{"compound": "cubic SnNiPdZr", "space_group": "No. 216", "method": "SevenNet-0 (machine-learned potential)", "volume [Å³ per atom]": 17}
{"compound": "Sr4CaTe5", "space_group": "I4/mmm", "method": "MACE-MPA-0 (machine-learned potential)", "volume [Å³ per atom]": 37}
{"compound": "rhombohedral Ga4Ru4CaSr7", "space_group": "No. 160", "method": "r2SCAN meta-GGA", "volume [Å³ per atom]": 32}
{"compound": "monoclinic Ga3In3SSe5", "space_group": "No. 8", "method": "r2SCAN+D3(BJ)", "volume [Å³ per atom]": 27}
{"compound": "triclinic AuSc3O6", "space_group": "No. 2", "method": "HSE06 hybrid DFT", "volume [Å³ per atom]": 11}
{"compound": "RbIO2F2", "space_group": "Pca21", "method": "r2SCAN+rVV10", "volume [Å³ per atom]": 18}
{"compound": "Zr4RuPt3Ge4", "space_group": "Pm", "method": "DFT (PBEsol)", "volume [Å³ per atom]": 17}
{"compound": "monoclinic Y4P2TeSe", "space_group": "No. 12", "method": "PET-MAD-S 1.6 (machine-learned potential)", "volume [Å³ per atom]": 25}
{"compound": "orthorhombic AgK2Sb", "space_group": "No. 63", "method": "DFT-LDA", "volume [Å³ per atom]": 31, "experiment": "AgK2Sb (C2221): volume = 33.97 Å³/atom (diffraction)"}
{"compound": "BaSr5ZrO8", "space_group": "Immm", "method": "r2SCAN meta-GGA", "volume [Å³ per atom]": 18}
{"compound": "tetragonal B2CS", "space_group": "No. 122", "method": "r2SCAN+rVV10", "volume [Å³ per atom]": 9}
{"compound": "tetragonal Pt6FeCr", "space_group": "No. 123", "method": "r2SCAN meta-GGA", "volume [Å³ per atom]": 15}
{"compound": "HfSe", "space_group": "I41md", "method": "PET-OMat-S (machine-learned potential)", "volume [Å³ per atom]": 19}
{"compound": "Mn2CrCo6Ge3", "space_group": "C2/m", "method": "DFT (PBEsol)", "volume [Å³ per atom]": 11}
{"compound": "tetragonal AuPtCa2", "space_group": "No. 123", "method": "r2SCAN meta-GGA", "volume [Å³ per atom]": 22}
{"compound": "Cs2TlRuF6", "space_group": "Fm-3m", "method": "r2SCAN+D3(BJ)-ATM", "volume [Å³ per atom]": 20}